Computed values

Q: What does r²SCAN+D3(BJ)-ATM give for Cs2 F5 Nb1 O1 in I4mm, no. 107?
A: The heat of formation is -3.27 eV atom⁻¹.

Measurements on BaBiO3 (R-3) find a volume of 16.52 Å³/atom (diffraction).
Q: What does PBEsol give for rhombohedral BaBiO3 in R-3?
A: The atomic volume is 16.4 A^3/atom.

Task: estimate the HSE06 result for In2Al2PSb3 in P-4m2.
Answer: heat of formation -0.26 eV atom⁻¹

Task: estimate the HSE06 result for ordered Mg₀.₂Zn₀.₈Se₀.₄Te₀.₆ in R3m, no. 160 (uniaxial [11̄00] strain of +2%).
Answer: calculated VBM–CBM gap 1.48 eV

Task: estimate the PET-MAD-S 1.6 (machine-learned potential) result for Ti4RuPd in P4/mmm (-1% biaxial strain in the (001) plane) (remark: without LO-TO splitting).
Answer: highest Γ-point phonon frequency 316 cm-1

Task: estimate the rVV10 result for CClF3 in Cmc21 (at 6 GPa).
Answer: atomic volume 12.1 A^3/atom

Task: estimate the GFN1-xTB (tight binding) result for ordered GaP₀.₈As₀.₂ in I4̄m2, no. 119.
Answer: atomic volume 22.8 A^3/atom

Q: What does BEEF-vdW give for Au3 Li1 in P4/mmm, no. 123 (remark: without LO-TO splitting)?
A: The highest Γ-point phonon frequency is 413 cm-1.

Task: estimate the BEEF-vdW result for L12 Pt₃Sn in Pm3̄m, no. 221.
Answer: lowest zone-center optical phonon frequency (negative if imaginary) 82.21 cm-1

Q: What does HISS+SOC give for Ba1 O4 Ra3 in Cmmm, no. 65?
A: The calculated min. direct gap is 3.325 eV, the directional harmonic mean hole mass ⟨1/m_h*⟩⁻¹ is 0.739 m_e, the Hill shear modulus is 35.39 GPa, the VRH-averaged elastic modulus E is 91.72 GPa, the VRH Poisson's ratio is 0.296 and the polycrystalline longitudinal sound velocity is 3.877 km s⁻¹.

Task: estimate the HSE06 result for Cu2 In1 Ni2 Sn1 in I4mm, no. 107.
Answer: lowest zone-center optical phonon frequency (negative if imaginary) 81.00 cm-1

Task: estimate the r²SCAN result for NaIn3P2Te2 in P-4m2 (-3% biaxial strain in the (001) plane).
Answer: strain energy 11.69 meV/atom and mean in-plane normal stress in the tension-positive convention -2.066 GPa

Task: estimate the HSEsol result for ordered SnS₀.₅Se₀.₅Te in P3m1, no. 156 ((0001)-plane biaxial strain: -2%).
Answer: DOS within ~0.2 eV of E_F 0.178 states/eV per atom

Q: What does r²SCAN give for BaSe in P63/mmc?
A: The elastic constant C33 is 88.57 GPa, the elastic constant C44 is 21.92 GPa, the VRH Poisson's ratio is 0.272, the polycrystalline longitudinal sound velocity is 3.602 km s⁻¹, the shear sound speed (polycrystalline) is 2.016 km s⁻¹ and the Debye temperature from elastic wave velocities is 201.8 K.

Task: estimate the PBEsol result for Ag1 Li1 Sc2 Se3 Te1 in P1, no. 1.
Answer: heat of formation -1.06 eV atom⁻¹

Q: What does PBEsol give for Hf1 N1 W2 in Cmmm, no. 65?
A: The heat of formation is -0.40 eV atom⁻¹.

Task: estimate the PBEsol result for Cd3 Hg1 Te6 Zn2 in P3m1, no. 156.
Answer: elastic constant C13 28.86 GPa, elastic constant C33 77.48 GPa, elastic constant C44 14.05 GPa, VRH Poisson's ratio 0.334, polycrystalline longitudinal sound velocity 3.242 km s⁻¹ and shear sound speed (polycrystalline) 1.618 km s⁻¹

Task: estimate the PBEsol result for Au1 Ba2 Sr1 in P4/mmm, no. 123.
Answer: lowest zone-center optical phonon frequency (negative if imaginary) 42.85 cm-1, phonon-limited basal-plane resistivity at 300 K 39.90 uOhm cm, phonon-limited resistivity along the c axis at 300 K 47.47 uOhm cm, electron-phonon coupling parameter 0.247 and mean free path of electrons at 300 K 6.199 nm

Task: estimate the r²SCAN result for AuAg2Sn in P3m1.
Answer: atomic volume 19.5 A^3/atom

Q: What does PBEsol give for Al1 Ga1 O2 S2 Zn1 in C2, no. 5?
A: The bulk modulus is 68 GPa.

Q: What does r²SCAN give for Ag1 Pt1 in Pm3̄m, no. 221?
A: The density is 15.50 g/cm³, the ⟨d_NN⟩ is 2.763 Å, the cell length a is 3.190 Å and the average Ag-site bond length (8 nearest neighbors) is 2.763 Å.

Q: What does HSE06 give for Cu1 I4 In1 in I4̄, no. 82?
A: The calculated min. direct gap is 2.434 eV.

Q: What does r²SCAN give for SrCa3Te2S2 in Cmmm?
A: The mean separation ⟨d⟩ between tellurium and its 6 closest neighbors is 3.079 Å.

Task: estimate the r²SCAN result for C1 Nb1 Ti1 in Cm, no. 8.
Answer: atomic volume 13.6 A^3/atom